DFT results

LDA gives rhombohedral Ge2SiN4 (R3m, no. 160) a calculated Eg^dir of 1.802 eV.
GGA-PBEsol gives hexagonal AgMg5 (P-62m, no. 189) an enthalpy of formation of -0.07 eV atom⁻¹.
GGA-PBEsol predicts that rhombohedral CsRb2Au3As2 (R-3m, no. 166) has a V/N of 29.7 Å^3/atom.
r²SCAN gives Rh2In3 (P-3m1) (-2.4% uniaxial strain along [0001], other dimensions held) a calculated energy band gap of 0.00 eV.
r²SCAN predicts that Ga3Al3B2Sb8 (R3m) has an enthalpy of formation of 0.02 eV atom⁻¹.
r²SCAN+D3(BJ)-ATM predicts that orthorhombic Li3Zr3PdPt2Ga3 (Imm2, no. 44) has an εs of 24.3.
r²SCAN gives Ta2W (C2/m) a V/N of 17.2 Å^3/atom.
HSE06 gives orthorhombic Al5N2As3 (Imm2, no. 44) a density of states within about 0.2 eV of the Fermi energy of 0.022 states/eV per atom.
rVV10 predicts that CdFeSn (P4/nmm) has a calculated energy band gap of 0.00 eV.
LDA predicts that trigonal Ni3Co4Ge2 (P-3m1, no. 164) has a net magnetic moment μ of 0.45 μ_B/atom.
vdW-DF2 predicts that cubic HfIrGa (F-43m, no. 216) has an enthalpy of formation of -0.66 eV atom⁻¹.
GGA-PBEsol predicts that orthorhombic WMoIrRh (Pmmm, no. 47) has a V/N of 14.5 Å^3/atom.
SCAN gives ThSi2-type BaGe2 (remark: doubtful: it includes the strain energy of another functional's geometry) an enthalpy of formation of -0.56 eV atom⁻¹.
MACE-MPA-0 (machine-learned potential) gives rhombohedral CrMo3Ru2 (R-3m, no. 166) ((11-20) biaxial strain, ε = +1.2%) a V/N of 14.7 Å^3/atom.
LDA predicts that cotunnite HfO2 has a V/N of 9.5 Å^3/atom. As measured, HfO2 (P21/c) has a volume of 11.53 Å³/atom (diffraction).
MACE-MPA-0 (machine-learned potential) gives tetragonal Cu3ZnGa2 (P4/mmm, no. 123) a frequency of the lowest Γ-point optical mode (negative values denote imaginary frequencies) of 70.87 cm⁻¹.